Calculated properties

* Ge1 V5 (space group Cmmm): r2SCAN meta-GGA (remark: without LO-TO splitting) ω_max(Γ) 330 cm^-1
* Ni1 V4 (space group C2/m): r2SCAN meta-GGA (remark: without LO-TO splitting) ω_max(Γ) 304 cm^-1
* Ca1 Hf1 Sb2 (space group R3m): MACE-MPA-0 (machine-learned potential) (remark: without LO-TO splitting) ω_max(Γ) 172 cm^-1
* Br (space group R-3m): rVV10 (remark: without LO-TO splitting) ω_max(Γ) 244 cm^-1; vs experimental value: Br (Cmce): highest zone-centre phonon 301 cm⁻¹ (Raman spectroscopy)